Calculated properties

When monoclinic Na2CoF5 (C2/c, No. 15) is calculated with PBE+U, the max. atomic spin moment m_s is 3.260 μB. We ran WC on 2H-BaMnO3 (P63/mmc, No. 194) (ferromagnetic order) and found that its max. atomic spin moment m_s is 2.682 μB. As measured, BaMnO3 (P63/mmc) has an ordered moment of 1.31 μB (for Mn, 1.7 K, neutron powder diffraction). When orthorhombic Li4V2Ga (Pbam, No. 55) is calculated with GGA-PBE, the max. atomic spin moment m_s is 2.150 μB. We ran r²SCAN on orthorhombic KAgNiO2 (Cccm, No. 66) and found that its max. atomic spin moment m_s is 1.580 μB. We ran GGA-PBEsol on monoclinic HgMnSSe (Cm, No. 8) (under biaxial strain of +3% in the (001) plane) and found that its max. atomic spin moment m_s is 4.121 μB, its E_strained − E_unstrained is 9.672 meV/atom and its mean in-plane stress (negative in compression) is 2.183 GPa. We ran GGA-PBEsol on monoclinic Mn2SSe (C2/m, No. 12) and found that its max. atomic spin moment m_s is 4.043 μB. We ran PBE+U on Gd5Ru3Ga2 (I213) and found that its max. atomic spin moment m_s is 6.950 μB. When trigonal MoVS2Se2 (P3m1, No. 156) is calculated with r2SCAN+rVV10, the max. atomic spin moment m_s is 1.004 μB. We ran GGA-PBEsol on orthorhombic KCoO2 (Cmme, No. 67) and found that its max. atomic spin moment m_s is 2.526 μB. When rhombohedral Fe3ZnMn4O12 (R-3, No. 148) is calculated with r²SCAN, the max. atomic spin moment m_s is 4.640 μB. When orthorhombic Na5CoO4 (Pmn21, No. 31) is calculated with PBE+U, the max. atomic spin moment m_s is 2.960 μB. We ran GGA-PBE on cubic CsFe12Zn (Fm-3c, No. 226) and found that its max. atomic spin moment m_s is 2.580 μB.